Task: estimate the PBE0+SOC result for BaO₃ (space group Aea2) (at 10 GPa).
Answer: calculated smallest direct gap 5.893 eV

Task: estimate the HISS result for Al6P2AsSb3 (space group P3m1) (-3% biaxial strain in the (11-20) plane).
Answer: calculated smallest direct gap 0.935 eV, energy relative to the unstrained structure 21.32 meV atom⁻¹ and mean biaxial stress (tension positive) -4.596 GPa

Task: estimate the r2SCAN result for Ca₄Zr₃O₁₀ (space group I4/mmm).
Answer: ΔHf -3.4 eV atom⁻¹

Q: What does HSE06 give for FeAl (space group Imma) (+2% biaxial strain in the (001) plane) (remark: doubtful: it relaxed to a cell whose proportions differ from the given one's by over 8%)?
A: The calculated E_gap is 0.0 eV.
In the lab, unstrained FeAl (Pm-3m) shows a band gap of 0 eV (metallic, no gap).

Q: What does HSE06 give for CrSnS₂ (space group R-3m) (remark: not the ground state)?
A: The average DOS within approximately ±0.2 eV of the Fermi level is 0.126 states/eV per atom, the spin polarization near EF is 3.41 % and the maximum spin magnetic moment on a single atom is 2.932 Bohr magnetons.

Q: What does r2SCAN give for Ba₂ZnF₆ (space group P-3m1)?
A: The lowest Γ-point phonon frequency excluding acoustic modes (imaginary reported as negative) is -29.42 1/cm, the mean electronic dielectric constant ε∞ is 2.574, the directionally averaged long-wavelength refractive index is 1.604 and the refractive index difference ne − no is -0.002.

Q: What does r2SCAN give for cubic TaC (+1.5% shear strain between [001] and [110])?
A: The ⟨dNN⟩ is 2.231 Å, the minimum first-shell distance around C is 2.231 Å and the distance from carbon to the furthest atom in its first coordination sphere is 2.231 Å.

Task: estimate the PET-OMat-S (machine-learned potential) result for Ba₃SrZn₂Bi₂Sb₂ (space group Pm).
Answer: volume 37 Å^3/atom

Task: estimate the r²SCAN+D4 result for Rb2K2BeAsP (space group R3m) (-3% uniaxial strain along [11-20]).
Answer: lowest Γ-point phonon frequency excluding acoustic modes (imaginary reported as negative) 38.32 1/cm, mean electronic dielectric constant ε∞ 4.123 and directionally averaged long-wavelength refractive index 2.030

Task: estimate the r2SCAN result for Li₂Hg₂PSb (space group R3m) (-0.5% uniaxial strain along [1-100]).
Answer: calculated E_gap 0.0 eV

Task: estimate the RS-DDH result for Cd5Hg3S8 (space group P3m1).
Answer: calculated smallest direct gap 1.278 eV

Q: What does WC give for Lu₂RuNi₃ (space group R-3m)?
A: The average DOS within approximately ±0.2 eV of the Fermi level is 0.928 states/eV per atom.

Task: estimate the PBEsol+SOC result for MoMn₂O₆ (space group P-31m) (remark: doubtful).
Answer: total magnetic moment per atom 0.5 μ_B/atom

Task: estimate the MS-PBEl result for LiAgZnGeTe₄ (space group I-4) (remark: doubtful: it includes the strain energy of another functional's geometry).
Answer: ΔHf -0.3 eV atom⁻¹

Task: estimate the PBEsol result for CsRbKP (space group F-43m).
Answer: second-order elastic constant C44 9.40 GPa, Poisson's ratio from the Hill-averaged bulk and shear moduli 0.303, speed of sound (longitudinal, polycrystalline) 2.743 km/s, aggregate shear-wave velocity VS 1.459 km/s and Debye temperature from elastic wave velocities 149.5 K

Task: estimate the r2SCAN result for Ca₄PbTe₅ (space group I4/mmm) (remark: without LO-TO splitting).
Answer: ω_max(Γ) 187 1/cm

Task: estimate the HSE06 result for InGa₆P₇ (space group R3m) (-2% biaxial strain in the (0001) plane).
Answer: lowest Γ-point phonon frequency excluding acoustic modes (imaginary reported as negative) 41.98 1/cm

Task: estimate the PBEsol result for LaPdSi (space group P6₃/mmc).
Answer: bulk modulus K 99 GPa

Q: What does LDA give for half-Heusler VNiSb (at 2.5 GPa)?
A: The lowest Γ-point phonon frequency excluding acoustic modes (imaginary reported as negative) is 216.8 1/cm.

Q: What does LDA give for In₂Al₄N₃As₃ (space group P3m1)?
A: The average DOS within approximately ±0.4 eV of the Fermi level is 0.075 states/eV per atom.

Task: estimate the LDA result for Rb₅NaSOTe (space group P4mm).
Answer: calculated E_gap 1.1 eV

Task: estimate the HSEsol+SOC result for purple plague (AuAl2) (space group Fm-3m) (-1% biaxial strain in the (111) plane).
Answer: lowest Γ-point phonon frequency excluding acoustic modes (imaginary reported as negative) 239.5 1/cm

Task: estimate the r2SCAN result for BaAuGe₃ (space group I4mm) (on the lattice of BaIrGe3).
Answer: resistivity ρ at 300 K 16 uOhm cm

Q: What does HSEsol give for BeLi₂Cl₄ (space group I-42m)?
A: The electron band mass is 0.48 m_e.

Q: What does r²SCAN+SOC give for MgTiAuAg (space group F-43m)?
A: The ΔHf is -0.3 eV atom⁻¹.

Task: estimate the MACE-MPA-0 (machine-learned potential) result for GaAlNP (space group R3m) (+1% biaxial strain in the (0001) plane, other dimensions held).
Answer: energy relative to the unstrained structure 1.975 meV atom⁻¹ and mean biaxial stress (tension positive) 1.950 GPa

Task: estimate the HSEsol result for TiAu₄Al₃ (space group P4/mmm).
Answer: volume 16 Å^3/atom

Task: estimate the HSE06 result for Tl₂MgSiS₄ (space group I-42m) (on the lattice of K2MgSiS4).
Answer: ⟨dNN⟩ 2.440 Å and average distance from the Tl site to its 14 nearest neighbors 3.476 Å

Task: estimate the MACE-MPA-0 (machine-learned potential) result for CaZn3SeTe3 (space group R3m) (+0.8% biaxial strain in the (0001) plane).
Answer: energy relative to the unstrained structure 0.895 meV atom⁻¹ and mean biaxial stress (tension positive) 0.563 GPa

Q: What does r2SCAN give for RuAuZn2 (space group Fm-3m)?
A: The average DOS within approximately ±0.2 eV of the Fermi level is 0.373 states/eV per atom, the mean Fermi velocity ⟨vF⟩ is 5.730 10⁵ m/s, the direction-averaged Drude plasma frequency is 5.199 eV and the mean ρ0 × λ over crystal directions is 12.36 10⁻¹⁶ Ω m².

Q: What does r²SCAN+rVV10 give for PtS (space group P4₂/m) (-4.5% uniaxial strain along [110], other dimensions held)?
A: The calculated smallest direct gap is 0.554 eV.
As measured, unstrained PtS (P42/mmc) has an optical gap of 0.8 eV (298 K).

Q: What does PBEsol give for SrTiNb₂O₈ (space group C2/m)?
A: The bulk modulus K is 50 GPa.